First-principles data

HSE06@PBE gives Al4P3As [Amm2] a computed band-gap energy of 2.07 eV.
GGA-PBEsol predicts that AgLiSe [P21] ((001)-plane biaxial strain: +0.5%) has a cell volume per atom of 18.2 Å³ per atom.
MACE-MPA-0 (machine-learned potential) predicts that Ni7Si4 [P-6m2] (+1% biaxial strain in the (0001) plane) has a strain energy per atom of 3.119 meV per atom and an average in-plane stress (tensile positive) of 4.243 GPa.
When unstrained SiC (3C (zinc blende), F-43m) is measured, the highest zone-centre phonon is 797.5 cm⁻¹ (292 K, FTIR reflectance). GGA-PBE predicts that 2H-SiC [P63mc] (+1% biaxial strain in the (0001) plane) (remark: without LO-TO splitting) has a top zone-centre optical mode of 807 cm^-1.
LAK gives a 2D sheet of WSSe (both in-plane lattice constants changed by +1.6%) (remark: doubtful) an EA of 3.76 eV.
GGA-PBEsol gives PbSi9 [C2] a cell volume per atom of 16.6 Å³ per atom.
GGA-PBEsol gives ordered Ti0.5Hf0.5Si0.5Ge0.5 [Pmmm] a ρ_calc of 8.298 g cm⁻³, an average distance from each atom to its closest neighbor of 2.630 Å, a cell parameter a of 3.767 Å, a lattice constant b of 4.616 Å, a lattice constant c of 7.528 Å and a mean distance d_avg of the 12 nearest atoms from the Hf site of 2.916 Å.
In the lab, Ti2N (P42/mnm) shows a formation enthalpy of -397.4 kJ/mol, or -1.373 eV/atom (handbook value quoted as experimental). rSCAN gives anti-rutile Ti2N (remark: doubtful: it includes the strain energy of another functional's geometry) a ΔHf of -1.48 eV per atom.